With DFT (PBE), we obtain for BiGaAg3Ni3 (space group Pmm2, orthorhombic) an average volume per atom of 17.1 Å^3/atom.
With DFT-LDA, we obtain for ZnHgSeTe (space group R3m, rhombohedral) an average volume per atom of 27.2 Å^3/atom.
Calculations on AlBAs2 (space group R3m, rhombohedral) (under uniaxial strain of +1.2% in the [1-100] direction) with DFT (PBE) yield an average volume per atom of 18.8 Å^3/atom.
Calculations on ScSiGeNbO8 (space group I-4m2) with DFT-LDA yield an average volume per atom of 10.5 Å^3/atom.
Calculations on Ga4TeSeS2 (space group P3m1, trigonal) with PBE+D3(BJ) yield an average volume per atom of 24.3 Å^3/atom.
With DFT (PBEsol), we obtain for L12 TiPt3 (space group Pm-3m) an average volume per atom of 14.8 Å^3/atom. In the lab, it shows a volume of 14.80 Å³/atom (diffraction).
Calculations on MoSeTe (space group R3m, rhombohedral) with r²SCAN+D3(BJ)-ATM yield an average volume per atom of 23.1 Å^3/atom.
With SevenNet-l3i5 (machine-learned potential), we obtain for WK2Cl6 (space group Fm-3m, cubic) an average volume per atom of 28.4 Å^3/atom.
Calculations on GaInN2 (space group Pmn2_1, orthorhombic) with DFT (r2SCAN) yield an average volume per atom of 13.3 Å^3/atom.
Calculations on PtMoWSi3 (space group Amm2, orthorhombic) with DFT (PBEsol) yield an average volume per atom of 14.1 Å^3/atom.
With DFT (PBE), we obtain for alpha-NaOH (space group Cmcm, orthorhombic) (under uniaxial strain of -3% in the [010] direction) an average volume per atom of 10.9 Å^3/atom. As measured, unstrained NaOH (P21/m) has a volume of 10.98 Å³/atom (diffraction).
With GFN1-xTB (tight binding), we obtain for InGa5P6 (space group Cm) an average volume per atom of 22.9 Å^3/atom.
Calculations on Al4Ni2CoCu (space group Pmmm, orthorhombic) with DFT (PBEsol) yield an average volume per atom of 11.9 Å^3/atom.
Calculations on Pb2CuZr (space group P4/nmm, tetragonal) with DFT (PBEsol) yield an average volume per atom of 21.1 Å^3/atom.
Calculations on Zr5Hf3N8 (space group P-6m2, hexagonal) (under uniaxial strain of -1.5% in the [0001] direction) with PET-OMAD-S (machine-learned potential) yield an average volume per atom of 11.5 Å^3/atom.
Calculations on V3MoO8 (space group Cm, monoclinic) (at 6 gigapascals) with DFT-LDA yield an average volume per atom of 10.5 Å^3/atom.